CdCu2In2S2Se3 in #8 | HISS | calculated E_gap 1.49 eV
AsSc2Se in #194 | r²SCAN | cell volume per atom 20.6 Å³/atom
ordered Zr0.5Ti0.5C in #164, constrained to the ZrTiN2 lattice | PBEsol | ρ_ph(300 K) in the ab plane 27.81 μΩ·cm | phonon contribution to the c-axis resistivity at 300 K 17.80 μΩ·cm | electron-phonon coupling parameter 0.269 | conduction-electron mean free path at 300 K 13.76 nm
CdNbCu4 in F-43m | r2SCAN-L | density of states within about 0.2 eV of the Fermi energy 0.894 states/eV per atom
AlCuNiZr in #216, biaxially strained by -0.75% in the (001) plane | TPSS | density of states within about 0.2 eV of the Fermi energy 0.438 states/eV per atom | average band velocity magnitude at E_F 3.707 10⁵ m/s | E_strained − E_unstrained 0.965 meV/atom | mean biaxial stress (tension positive) -1.229 GPa
GaAlAsBi in Pmc21 | PET-OMAD-S (machine-learned potential) | polycrystalline shear modulus in the Voigt-Reuss-Hill approximation 25.39 GPa | VRH-averaged elastic modulus E 65.09 GPa | isotropic Poisson ratio (VRH) 0.282 | isotropic aggregate V_P 3.780 km/s | transverse elastic wave velocity in the polycrystal 2.083 km/s | Debye temperature from elastic constants 230.4 K
ordered Ba0.5Sr0.5ScTe3 in #8 | PBEsol | average distance d_avg from Ba to the 7 nearest atoms 3.547 Å | average distance d_avg from Sr to the 7 nearest atoms 3.479 Å
MgThBr6 in C2/m | optB86b-vdW (remark: doubtful: it includes the strain energy of another functional's geometry) | formation energy from the elements -1.91 eV atom⁻¹
2H-carborundum, biaxially strained by +0.8% in the (11-20) plane | LDA | ⟨ε_∞⟩ 7.097 | direction-averaged n(0) 2.664; vs experiment: unstrained SiC (2H, P63mc): electronic permittivity 6.84 (along c), refractive index 2.6686 (at 500 nm)
Co2FeMg4 in #139 | BEEF-vdW | density of states within about 0.2 eV of the Fermi energy 1.088 states/eV per atom | spin polarization near the Fermi level -64.43 % | maximum spin magnetic moment on a single atom 2.400 μ_B
Mg5SSeTe3 in R3m | r²SCAN (remark: without LO-TO splitting) | highest-frequency Γ mode without LO–TO splitting 371 1/cm
Ca2S4Sn in #55 | GAM | cell volume per atom 23.6 Å³/atom
AgMnInS3 in P1, +1% biaxial strain in the (001) plane | PBEsol | largest S–ligand distance in the first coordination shell 2.529 Å | (001) out-of-plane strain -1.078 %
LN (LiNbO3) in #99 | HSE06 | calculated E_g^dir 4.202 eV | optical transition energy (median) 9.092 eV; vs experiment: LiNbO3 (R3c): smallest direct gap 4.12 eV (optical absorption)
RhTiZn in #99 | SOGGA | formation energy from the elements -0.53 eV atom⁻¹
ordered In0.5Al0.25Ga0.25S in #8, biaxially strained by +1% in the (010) plane | PBEsol (remark: without LO-TO splitting) | highest-frequency Γ mode without LO–TO splitting 458 1/cm